Computed values

Formula, Space group, Case, Method, Remark, Result, observed
Fr2VOF5, I4mm, -, PBEsol, -, bulk modulus B 16 GPa, -
BiAsS3, Pnma, "(001) surface, 13.0 Å film", HSE06, -, "calculated direct gap Eg,dir 1.652 eV", -
MnPd4(001), I4/m, 7.8-Å-thick slab, vdW-DF-C09, not the ground state; doubtful, work function φ 4.9 eV, -
LiCdInSe3, Cm, "(010) surface, 6.3 Å film", r2SCAN, -, IP 6.0 eV, -
Br6Li2Re, P-31m, -, HISS, not the ground state; doubtful, harmonic mean of the directional hole effective masses 1.318 m_0, -
Sc6SiZn5, Cmmm, -, PBEsol, -, mean atomic volume 18 Å^3/atom, -
C5HfTa2TiV, Pm, -, SCAN+rVV10, doubtful: it includes the strain energy of another functional's geometry, mixing energy relative to Ti2VTa2C5 and Hf2VTa2C5 in the R3m structure 10.88 meV per atom, -
MoN8W7, Imm2, -, HSE06, -, electronic density of states near the Fermi level (within about 0.4 eV) 0.255 states/eV per atom, -
Pb3Sn2STe4, R3m, "(11-20) surface, 8.9 Å film", r2SCAN, -, IP 4.8 eV, -
Pb2CdSTe2, P-3m1, -, HSE06, -, E_f -0.5 eV/atom, -
Co8MoNbW2, P-4m2, "Bi at the W position, sublattice concentration 1/4", PBEsol+DMFT, -, max. long-lived d moment (PM state) 0.393 μB; maximum short-time (τ = 0) d-shell moment 1.804 μB, -
MoS3SeTa, Cm, "Cl at the S position (site 1 of 3), sublattice concentration 1/18", HSE06+D3(BJ), doubtful: it includes the strain energy of another functional's geometry, substitution energy E_sub -0.4 eV, -
GeO6ScTa(100), P42nm, 9.3-Å-thick slab, r2SCAN, -, IP 8.1 eV, -
Br4CdGe, C2/m, "isolated sheet, 1 layer thick", SevenNet-0 (machine-learned potential), doubtful: it includes the strain energy of another functional's geometry, E_f -0.8 eV/atom, -
In4S2Se3Te, Pm, -, HSE06+D3, -, mean atomic volume 27 Å^3/atom, -
Co2NiPd(11-20), P-6m2, 5.1-Å-thick slab, PET-OMat-S (machine-learned potential), -, surface formation energy 2.0 J m-2, -
LuScC3N6, R3, -, r2SCAN, -, harmonic mean of the directional hole effective masses 1.164 m_0; shear modulus (VRH average) 28.72 GPa; Hill Young's modulus EH 75.53 GPa; mixing energy relative to Lu2C3N6 and Sc2C3N6 in the R32 structure -0.087 meV per atom; Poisson's ratio (Voigt–Reuss–Hill average) 0.315; longitudinal wave speed cL in a polycrystal 5.456 km s⁻¹, -
Fe4Al3B2, P4/mmm, "Sn substituting for Al (next to 2 Al, 4 B and 8 Fe), 1 in 12", r2SCAN+rVV10, -, electronic density of states near the Fermi level (within about 0.4 eV) 0.424 states/eV per atom, -
Hf2Ni(101), I4/mcm, 10.0-Å-thick slab, LDA, doubtful: it includes the strain energy of another functional's geometry, surface formation energy 2.2 J m-2, -
Al9Ru2Y3, Immm, "neutral missing Al atom (10-fold site), 42-atom simulation cell, with respect to the elemental phases", BEEF-vdW, doubtful: it includes the strain energy of another functional's geometry, formation enthalpy 2.0 eV, -
double perovskite CoMnO6Y2, -, -, r2SCAN, -, unit cell dimension a 5.227 Å; unit-cell parameter b 5.568 Å; c 9.101 Å; density ρ 5.914 g/cm³; average distance from each atom to its closest neighbor 1.988 Å; conventional unit cell angle β 124.7 °, "a = 5.233, b = 5.593 Å (295 K, powder X-ray diffraction, on the paper's own axes)"
AuHfIn(11-20), P-6m2, 9.3-Å-thick slab, r2SCAN+rVV10, -, work function φ 4.5 eV, -
GeSi3, P-4m2, -, r2SCAN, -, calculated largest eigenvalue gap in the neighborhood of the Fermi level 0.634 eV; calculated HOMO-LUMO energy gap ΔEHL 0.634 eV, -
NiPt3Si6V2, Fmm2, -, optPBE-vdW, doubtful: it includes the strain energy of another functional's geometry, mixing energy relative to VNi2Si3 and VPt2Si3 in the P-4m2 structure 7.912 meV per atom, -